Calculated properties

Formula  Space group  Case  Method  Remark  Result  experimental value
rhombohedral C₂Zr₃  R3̄c, rhombohedral  neutral V_{C} center, 30-atom cell  r²SCAN  -  density of states within about 0.4 eV of the Fermi level 0.600 states/eV per atom  -
zincblende CdSe  -  -  PBE+D4  -  mean electron effective mass 0.05 electron masses  CdSe (F-43m): electron mass 0.119 m_e (film, doped, 10.5 nm, 4.2 K, cyclotron resonance)
HfTiN2Cl2  P21/m  sheet, 1 layer  MACE-MPA-0+D3(BJ) (machine-learned potential)  -  cleavage energy 0.29 J/m²  -
WS2  P63/mmc  sheet, 4 layers  PBE+D3(BJ)  -  electron affinity 4.02 eV  WS2 (R3m): electron affinity 3.62 eV (film, 1 layer, inverse photoemission with UPS)
ScGe2NbO8  I-4  -  PBE0  -  calculated widest gap near the Fermi level 5.308 eV; calculated gap between filled and empty levels 5.308 eV  -
rhombohedral N₇Sc₄Y₃  R3m, rhombohedral  Sr_{Y} center (site 3 of 3), 1 in 9  r²SCAN+D3(BJ)  -  substitution energy 3.99 eV  -
trigonal STeZn₂  P3m1, trigonal  neutral Te_{Zn} center (site 6 of 6), 36-atom cell, from the pure elements  PBEsol  -  formation energy 3.13 eV  -
rhombohedral STe₄Zn₅  R3m, rhombohedral  Sb_{Zn} center (site 2 of 5), 1 in 20  HSE06  doubtful  calculated widest gap near the Fermi level 0.888 eV  -
SiGe  P-6m2  -  GFN1-xTB (tight binding)  -  calculated gap between filled and empty levels 0.123 eV  -
CdCl2-type Cl₂Co  -  free-standing 2D crystal, 3 layers  rev-vdW-DF2  -  cleavage energy 0.24 J/m²  -
L12 TiZn₃(111) surface  Pm3̄m, cubic  8.9 Å film  PBE  -  density of states within about 0.2 eV of the Fermi level 0.860 states/eV per atom  -
cubic AgInLiPd(110) surface  F4̄3m, cubic  9.0 Å film  PBE  -  density of states within about 0.2 eV of the Fermi level 0.453 states/eV per atom  -
hexagonal AlBaSi  P6̄m2, hexagonal  -  PBEsol  -  volume 27.0 Å³ per atom  -
monoclinic AlIn₂N₆Sc₃(100) surface  C2/m, monoclinic  14.3 Å film  revPBE  -  calculated band gap 0.45 eV  -
rhombohedral Mg₂Te₅Zn₃(010) surface  R3m, rhombohedral  8.7 Å film  PBEsol  -  ionization potential 5.52 eV  -
tetragonal NiPtSi₂(110) surface  P4mm, tetragonal  9.2 Å film  PBEsol  -  surface energy 0.93 J/m²  -
monoclinic MoSeTe  Pm, monoclinic  -  LDA  doubtful  mean electron effective mass 0.59 electron masses  -
epsilon-NTi₂  P4₂/mnm, tetragonal  neutral V_{Ti} center, 24-atom cell  LDA  -  density of states within about 0.4 eV of the Fermi level 0.635 states/eV per atom  -
trigonal As₂CaCd₂(112̄0) surface  P3̄m1, trigonal  6.6 Å film  WC  -  ionization potential 4.30 eV  -
rhombohedral AlGaIn₂O₆  R3, rhombohedral  -  PBEsol  -  mean electronic relative permittivity 4.441; long-wavelength refractive index (mean over directions) 2.107; birefringence (extraordinary less ordinary index) -0.061  -
tetragonal AlCMnSc₂  P4/mmm, tetragonal  -  r²SCAN  doubtful: the cell and its end members may not have kept one structure  energy of mixing from Mn3AlC and Sc3AlC in the Pm-3m structure 107.2 meV/atom  -
epsilon-Ag₃Sn(100) surface  -  7.1 Å film  r²SCAN  doubtful: the k-mesh, or the interpolation on it, may be too coarse  density of states within about 0.2 eV of the Fermi level 0.284 states/eV per atom  -
ilmenite-type MgGeO3  R-3  (0001) surface, 9.2 Å film  LDA  -  ionization potential 5.98 eV  -
orthorhombic B₄HfV  Immm, orthorhombic  -  PBE  -  calculated band gap 0.00 eV  -